When MgZnO2 (space group P-4m2) (-1% biaxial strain in the (001) plane) is calculated with GW (G0W0@PBE), the theoretical Eg is 3.9 eV. Measurements on Mg0.5Zn0.5O (alloy) find a band gap of 4.5 eV (film).
When indium(III) iodide (space group P2_1/c) (+1.5% biaxial strain in the (001) plane) is calculated with DFT (LDA), the theoretical Eg is 1.7 eV. In the lab, unstrained InI3 (P21/c) shows a band gap of 2.71 eV (powder, diffuse reflectance).
We ran DFT (LDA) on TiSO5 (space group Pnma) (+1.5% shear strain between [100] and [001]) and found that its theoretical Eg is 2.1 eV.
When Li2NbAsO6 (space group R3) is calculated with HSE06@PBE, the theoretical Eg is 4.6 eV.